Calculated properties

Q: What does PBE0@PBE give for Ga2AlP3 in Imm2 (at a pressure of 8 GPa)?
A: The calculated minimum direct energy gap is 3.180 eV.

Task: estimate the DFT (r2SCAN) result for fcc iridium.
Answer: electronic DOS in a window of about ±0.2 eV centered on the Fermi energy 0.882 states/eV per atom and Fermi velocity averaged over the Fermi surface 8.175 10⁵ m/s

Task: estimate the DFT (LDA) result for bct Sn in I4/mmm.
Answer: electronic DOS in a window of about ±0.2 eV centered on the Fermi energy 0.557 states/eV per atom and Fermi velocity averaged over the Fermi surface 14.98 10⁵ m/s

Task: estimate the DFT (LDA) result for AuRuC2O6 in R-3 (remark: doubtful).
Answer: net magnetization 0.1 μB per atom

Task: estimate the DFT (PBEsol) result for TaCoAl2 in Fmmm (+1.6% uniaxial strain along [010]).
Answer: cell parameter a 5.348 Å, unit cell dimension b 5.454 Å, c-axis lattice parameter 7.924 Å, density 8.444 g cm⁻³, average nearest-neighbor distance 2.674 Å and minimum distance from Al to its nearest neighbors 2.674 Å

Q: What does MACE-MPA-0 (machine-learned potential) give for ZnCu2MgO4 in Pmmm?
A: The frequency of the lowest Γ-point optical mode (negative values denote imaginary frequencies) is -210.3 cm⁻¹.

Q: What does PET-OMat-S (machine-learned potential) give for V5Hf3N8 in Pmm2?
A: The volume per atom is 10 Å3/atom.

Task: estimate the PW91 result for a nanosheet of ZnMgCl4 (remark: doubtful: it includes the strain energy of another functional's geometry).
Answer: formation energy -1.6 eV/atom

Q: What does DFT (PBEsol) give for breithauptite (NiSb) in P63/mmc (-2% uniaxial strain along [0001])?
A: The frequency of the lowest Γ-point optical mode (negative values denote imaginary frequencies) is 131.7 cm⁻¹.

Task: estimate the SCAN result for NiAs-type chromium monotelluride (uniaxial [11-20] strain of -1%).
Answer: net magnetization 2.0 μB per atom
Experimentally, unstrained CrTe (NiAs type, P63/mmc) has a saturation moment per atom of 1.15 μB.

Q: What does MACE-MPA-0 (machine-learned potential) give for SnZrNbO6 in P3m1?
A: The bulk modulus is 143 GPa.

Q: What does TPSS give for MnInO3 in P6_3/mmc ((0001) in-plane biaxial strain of -0.8%) (remark: not the ground state)?
A: The electronic DOS in a window of about ±0.2 eV centered on the Fermi energy is 0.169 states/eV per atom, the spin polarization near the Fermi level is 6.00 % and the largest local spin magnetic moment μ_spin is 3.466 Bohr magnetons.
Experimentally, unstrained MnInO3 (hexagonal manganite, P63cm) has an ordered moment of 3.25 μB (for Mn, 1.5 K, neutron powder diffraction).

Q: What does DFT (PBE) give for Hf2Ba2Se3Te3 in P-6m2 (at a pressure of 4 GPa)?
A: The volume per atom is 29 Å3/atom.

Q: What does DFT (PBE) give for α-MnS in Fm-3m (-1.2% biaxial strain in the (001) plane) (remark: not the ground state)?
A: The volume per atom is 16 Å3/atom.
As measured, unstrained MnS (Fm-3m) has a volume of 17.82 Å³/atom (diffraction).

Task: estimate the PET-OMat-S+D3(BJ) (machine-learned potential) result for beta-Si3N4 in P63/m (started as P63).
Answer: energy relative to the P63/m phase 0.00 meV/atom

Q: What does DFT (PBEsol) give for a sheet of PtSe2 (+1% uniaxial strain in its plane, at right angles to a shortest lattice vector)?
A: The frequency of the lowest Γ-point optical mode (negative values denote imaginary frequencies) is 176.7 cm⁻¹.

Q: What does DFT (PBEsol) give for InGaZnO4 in R3m (-1% uniaxial strain along [11-20])?
A: The mean transverse normal strain is 0.349 %.

Q: What does rev-vdW-DF2 give for cobalt monogermanide in R-3m ((11-20) in-plane biaxial strain of -0.5%)?
A: The electronic DOS in a window of about ±0.2 eV centered on the Fermi energy is 0.834 states/eV per atom, the Fermi velocity averaged over the Fermi surface is 3.432 10⁵ m/s, the spin polarization near the Fermi level is -14.87 % and the largest local spin magnetic moment μ_spin is 0.172 Bohr magnetons.

Task: estimate the MACE-MPA-0 (machine-learned potential) result for NbTaN2 in C2/m.
Answer: volume per atom 11 Å3/atom

Q: What does DFT (PBEsol) give for a sheet of Ga4Te2SeS (+1% uniaxial strain along a shortest lattice vector)?
A: The lateral strain ε_lat (in-plane) is -0.235 %.

Q: What does PET-OMat-S (machine-learned potential) give for GaSiN2 in P63/mmc?
A: The frequency of the lowest Γ-point optical mode (negative values denote imaginary frequencies) is -122.4 cm⁻¹.

Q: What does DFT (LDA) give for Sn2SSe3 in P-6m2 (remark: doubtful)?
A: The electronic DOS in a window of about ±0.4 eV centered on the Fermi energy is 0.408 states/eV per atom.

Task: estimate the MACE-MPA-0 (machine-learned potential) result for HgMgAs2O7 in C2 (remark: doubtful: it relaxed to a cell whose proportions differ from the given one's by over 8%).
Answer: formation energy -1.5 eV/atom

Q: What does DFT (PBE) give for TaVMo2O11 in R3m?
A: The effective mass of electrons is 0.80 m_e.

Q: What does DFT (PBE) give for a nanosheet of vanadium pentoxide (uniaxial Δa/a0 = +1.2%, with a the shortest lattice vector)?
A: The cell parameter a is 3.629 Å, the unit cell dimension b is 11.18 Å, the average nearest-neighbor distance is 1.703 Å, the z_max − z_min of the atomic positions is 4.498 Å, the minimum distance from O to its nearest neighbors is 1.578 Å and the largest O–ligand distance in the first coordination shell is 2.002 Å.

Q: What does r²SCAN+D3(BJ) give for GaIn3Te4 in P3m1 ((0001)-plane biaxial strain: -3%, cell clamped out of plane)?
A: The calculated minimum direct energy gap is 1.093 eV.

Q: What does PET-MAD-S 1.6 (machine-learned potential) give for TaZrSiGe in Pm?
A: The bulk modulus is 154 GPa.

Task: estimate the DFT (PBE) result for PtW3Si5 in Imm2.
Answer: density 11.52 g cm⁻³, average nearest-neighbor distance 2.605 Å, cell parameter a 3.158 Å, unit cell dimension b 9.867 Å, c-axis lattice parameter 8.204 Å and average distance from the Pt site to its 10 nearest neighbors 2.698 Å

Task: estimate the DFT (PBEsol) result for KC in F-43m.
Answer: electronic DOS in a window of about ±0.2 eV centered on the Fermi energy 3.417 states/eV per atom, Fermi velocity averaged over the Fermi surface 0.861 10⁵ m/s and energy relative to the I41/acd phase 2883 meV/atom

Q: What does GLLB-SC give for Sc2Cu2S3Se in C2 (remark: doubtful)?
A: The hole effective mass mh* harmonically averaged over directions is 2.963 m_e.

Q: What does PET-MAD-S 1.6 (machine-learned potential) give for Nb3TaN4 in Pmm2 ((001) in-plane biaxial strain of -1%)?
A: The ΔE vs. the undeformed cell is 3.563 meV/atom and the average in-plane stress (tensile positive) is -5.420 GPa.

Task: estimate the MACE-MPA-0 (machine-learned potential) result for Sn2Ge3Si3 in Cm (uniaxial [100] strain of +1%).
Answer: ΔE vs. the undeformed cell 0.739 meV/atom and longitudinal stress in uniaxial tension (+) or compression (−) 0.954 GPa